Within PBEsol, monoclinic CoFe3B4 (Cm, monoclinic) is found to have a heat of formation of -0.44 eV/atom.
monoclinic ordered Mg0.25Hg0.25Zn0.25Cd0.25S (Pm, monoclinic) was studied in PBEsol (remark: doubtful: it relaxed to a cell whose proportions differ from the given one's by over 8%), where its heat of formation equals -0.76 eV/atom.
Li2HfBr6 (P-31m) was studied in r2SCAN+rVV10 (remark: doubtful: it includes the strain energy of another functional's geometry), where its heat of formation equals -1.89 eV/atom.
Within MACE-MPA-0 (machine-learned potential), PbSb2O6-type CaSb2O6 (P-31m, trigonal) is found to have a heat of formation of -2.09 eV/atom.
Within MACE-MPA-0 (machine-learned potential), Fe2CoPd8 (C2/m) is found to have a heat of formation of -0.07 eV/atom.
monoclinic V2BaO6 (C2/m, monoclinic) was studied in r2SCAN, where its heat of formation equals -2.77 eV/atom. As measured, V2BaO6 (C222) has a formation enthalpy of -2280 kJ/mol (298 K, thermochemical tables).
YPd2Ge2 (I4/mmm) was studied in MACE-MPA-0 (machine-learned potential), where its heat of formation equals -0.81 eV/atom.
Ni2CuIn2 (P3m1) was studied in HSE06 (remark: doubtful: it includes the strain energy of another functional's geometry), where its heat of formation equals -0.10 eV/atom.